Mg2Ta2O7 [C2/m, monoclinic], -1.5% uniaxial strain along [100]
functional: GAM
volume per atom: 13.8 A^3/atom

CuPdAu7 [P-31m, trigonal]
functional: EAM (force field)
volume per atom: 16.2 A^3/atom

Sr3CdO4 [Pm-3m]
functional: PBEsol+U
volume per atom: 15.8 A^3/atom

YCo2Si2 [I4/mmm, tetragonal]
functional: AM05
volume per atom: 14.2 A^3/atom

Na2NbVS4 [P-6m2, hexagonal]
functional: r2SCAN meta-GGA
volume per atom: 17.2 A^3/atom

Ga2Al4P3As3 [Pm]
functional: GFN1-xTB (tight binding)
volume per atom: 21.9 A^3/atom

MnCo4Al2In [Pmmm, orthorhombic]
functional: DFT (PBEsol)
volume per atom: 12.1 A^3/atom

AgMnS2 [P6_3/mmc, hexagonal]
functional: MACE-MPA-0 (machine-learned potential)
volume per atom: 18.3 A^3/atom

MgPtPd2 [P4/mmm, tetragonal]
functional: r2SCAN meta-GGA
volume per atom: 15.2 A^3/atom

Ir5Au [Cmmm, orthorhombic], +2% biaxial strain in the (100) plane
functional: CHGNet 0.3.0 (machine-learned potential)
volume per atom: 15.3 A^3/atom

YMnFeSi2 [F222]
functional: DFT (PBEsol)
volume per atom: 14.8 A^3/atom

lead metastannate [R-3, rhombohedral]
functional: HSE06 hybrid DFT
remark: doubtful: it relaxed to a cell whose proportions differ from the given one's by over 8%
volume per atom: 18.7 A^3/atom
measured: PbSnO3 (Fd-3m): volume 15.39 Å³/atom (diffraction)

alpha-niobium(IV) oxide
functional: DFT (PBEsol)
volume per atom: 11.6 A^3/atom
measured: volume 11.72 Å³/atom (diffraction)

Fr4MgP2 [R-3m]
functional: DFT (PBEsol)
volume per atom: 45.5 A^3/atom

Nb11W [Immm], +0.75% uniaxial strain along [010]
functional: PET-MAD-S 1.6 (machine-learned potential)
volume per atom: 18.0 A^3/atom

MnInF6 [R-3m, rhombohedral]
functional: optPBE-vdW
volume per atom: 12.3 A^3/atom

C18H18Br2N2O2 [P-1, triclinic], at 2 GPa
functional: DFT-LDA
volume per atom: 8.4 A^3/atom
measured: C18H18Br2N2O2 (P-1) at ambient pressure: volume 10.70 Å³/atom (296 K, diffraction)

SrZrSb [I4/mmm]
functional: r2SCAN meta-GGA
volume per atom: 29.8 A^3/atom

BaYb2NiO5 [Immm, orthorhombic], -0.75% uniaxial strain along [001]
functional: r2SCAN meta-GGA
volume per atom: 13.0 A^3/atom
measured: unstrained BaYb2NiO5 (Immm): volume 13.11 Å³/atom (diffraction)

Li4IrO4 [I4/m]
functional: SevenNet-l3i5 (machine-learned potential)
remark: not the ground state
volume per atom: 10.9 A^3/atom

Ti3Co5Al2 [P4/mmm, tetragonal]
functional: SevenNet-0 (machine-learned potential)
volume per atom: 12.7 A^3/atom

Zr6GeSb2 [P-6, hexagonal]
functional: r2SCAN meta-GGA
volume per atom: 22.0 A^3/atom

LaCu2AsP [Fmm2, orthorhombic]
functional: PET-OMat-S (machine-learned potential)
volume per atom: 17.9 A^3/atom

p-chloranil (C6Cl4O2), +1.5% biaxial strain in the (001) plane
functional: rVV10
volume per atom: 16.5 A^3/atom
measured: unstrained C6Cl4O2 (P21/c): volume 17.01 Å³/atom (100 K, diffraction)